HfIr3 in Pm-3m, #221 was studied in DFT (PBE), where its second-order elastic constant C44 equals 207.8 GPa, its Poisson's ratio (Hill) equals 0.266, its isotropic aggregate VP equals 4.929 km/s, its transverse acoustic velocity vT in polycrystalline form equals 2.781 km/s and its θD from elastic constants equals 368.9 K.
Within DFT (PBE), GeO7SiY2 in Pm, #6 (-1% biaxial strain in the (001) plane) is found to have an energy difference ΔE with respect to the unstrained lattice of 1.775 meV atom⁻¹ and a mean in-plane normal stress in the tension-positive convention of -2.014 GPa.
AlN2Sc in P3m1, #156 (+1.5% uniaxial strain along [0001]) was studied in HSE06 hybrid DFT, where its computed minimum direct band gap equals 4.404 eV.
Ge3Hf3N8 in R3, #146 was studied in SevenNet-0 (machine-learned potential), where its second-order elastic constant C44 equals 46.13 GPa, its Poisson's ratio (Hill) equals 0.382, its isotropic aggregate VP equals 5.295 km/s, its transverse acoustic velocity vT in polycrystalline form equals 2.310 km/s and its θD from elastic constants equals 324.8 K.
Within DFT (PBEsol), GeNiPt3Si3 in Pm, #6 (at 2.5 GPa) is found to have an average DOS within approximately ±0.2 eV of the Fermi level of 0.274 states/eV per atom.
Mg3GeO4 in Cmmm was studied in MACE-MPA-0 (machine-learned potential) (remark: without LO-TO splitting), where its highest Γ-point phonon frequency equals 520 cm⁻¹.
Within DFT (PBEsol), bcc indium is found to have an average DOS within approximately ±0.2 eV of the Fermi level of 0.470 states/eV per atom, a ⟨vF⟩ of 14.89 10⁵ m/s, a second-order elastic constant C11 of 41.72 GPa, a second-order elastic constant C12 of 44.97 GPa and a second-order elastic constant C44 of 10.71 GPa.
Mn2PdZn in P4/mmm (on the lattice of Mn2AuZn) was studied in RPBE, where its net magnetic moment μ equals 2.0 μB per atom.
LaMn2O8Sr3 in Amm2, #38 was studied in r2SCAN meta-GGA, where its net magnetic moment μ equals 0.5 μB per atom.
Fe2Hf in Fd-3m, #227 was studied in PW91, where its net magnetic moment μ equals 1.0 μB per atom. When Fe2Hf (Fd-3m) is measured, the saturation moment per atom is 1.12 μB (4.2 K, saturation magnetization).
Within r2SCAN+rVV10, ScInN2 in P4/mmm (at 4.5 GPa) is found to have a computed minimum direct band gap of 1.497 eV.
A 2D slab of bismuth triiodide was studied in HSE06 hybrid DFT, where its conduction band minimum below the vacuum level equals 3.9 eV.
gold diantimonide in Fm-3m, #225 was studied in optB86b-vdW (remark: doubtful), where its ⟨vF⟩ equals 11.19 10⁵ m/s.
Within HSE06@PBE, β-sodium disulfide (at 4 GPa) is found to have a computed minimum direct band gap of 2.403 eV.
hcp Al in P63/mmc (-0.8% biaxial strain in the (0001) plane) was studied in SevenNet-l3i5 (machine-learned potential), where its cell volume per atom equals 16 Å³ per atom. In experiments on unstrained Al (Fm-3m), the volume is 16.41 Å³/atom (diffraction).
Within r2SCAN meta-GGA, MnO4ZnZr in P4322, #95 is found to have a highest spin moment of any atom of 4.490 μB.
Within MACE-MPA-0 (machine-learned potential), monoclinic hafnium oxide is found to have a cell volume per atom of 12 Å³ per atom. When HfO2 (P21/c) is measured, the volume is 11.53 Å³/atom (diffraction).
Within SevenNet-0 (machine-learned potential), InHfZr3AlN2 in P3m1 is found to have a lowest optical phonon frequency at Γ (imaginary shown as negative) of 45.36 cm⁻¹.
TaAs in I41md was studied in PET-OMat-S (machine-learned potential), where its lowest optical phonon frequency at Γ (imaginary shown as negative) equals 122.1 cm⁻¹.
LaBO3 in Pnma (at 1.5 GPa) was studied in PBEsol+D3(BJ), where its computed minimum direct band gap equals 4.861 eV.
Within r2SCAN meta-GGA, FeMnNiPt in P4mm, #99 (remark: not the ground state) is found to have an average DOS within approximately ±0.2 eV of the Fermi level of 0.812 states/eV per atom, a ⟨vF⟩ of 3.193 10⁵ m/s, a spin polarization P close to the Fermi level of -62.00 % and a highest spin moment of any atom of 3.982 μB.
CdO4Zn3 in Cm, #8 was studied in DFT (PBEsol), where its cell volume per atom equals 13 Å³ per atom.
In3Ga2P2As3 in R3m (at 2 GPa) was studied in PBE0, where its computed minimum direct band gap equals 1.441 eV.
Within r2SCAN meta-GGA, MgNiO6Ti2 in R3, #146 is found to have a highest spin moment of any atom of 1.633 μB.
Within DFT-LDA, Al2C2HfTi3 in P3m1, #156 is found to have an average DOS within approximately ±0.2 eV of the Fermi level of 0.354 states/eV per atom.
Within HSE06 hybrid DFT, BaO6Ru2Sr in Imm2, #44 (-1% biaxial strain in the (001) plane) is found to have a highest spin moment of any atom of 1.092 μB.
Within DFT (PBEsol), HZO in P-4m2, #115 (+1.6% biaxial strain in the (001) plane) is found to have a cell volume per atom of 11 Å³ per atom.
Ga3InO6 in Cm, #8 (-1% biaxial strain in the (010) plane) was studied in PET-OMat-S (machine-learned potential), where its energy difference ΔE with respect to the unstrained lattice equals 2.139 meV atom⁻¹ and its mean in-plane normal stress in the tension-positive convention equals -2.874 GPa.
AlAsPTl in P3m1, #156 was studied in HSE06 hybrid DFT, where its computed minimum direct band gap equals 0.843 eV.
Within DFT (PBE), cubic perovskite lead zirconate (at 8 GPa) is found to have a cell volume per atom of 14 Å³ per atom. Experiment gives PbZrO3 (Pbam) at ambient pressure a volume of 14.25 Å³/atom (300 K, diffraction).
C2GePb3 in P3m1, #156 was studied in DFT (PBE), where its density equals 8.409 g/cm^3, its avg. NN distance rNN equals 2.399 Å, its unit-cell parameter a equals 3.986 Å, its c-axis lattice parameter equals 10.31 Å and its mean first-shell distance at the Pb site equals 2.385 Å.
L12 Ni3Mn in Pm-3m was studied in SevenNet-0 (machine-learned potential), where its VRH shear modulus G equals 59.24 GPa, its modulus of elasticity (Hill average) equals 160.2 GPa, its second-order elastic constant C11 equals 240.2 GPa, its second-order elastic constant C12 equals 151.3 GPa, its second-order elastic constant C44 equals 71.80 GPa and its Poisson's ratio (Hill) equals 0.352.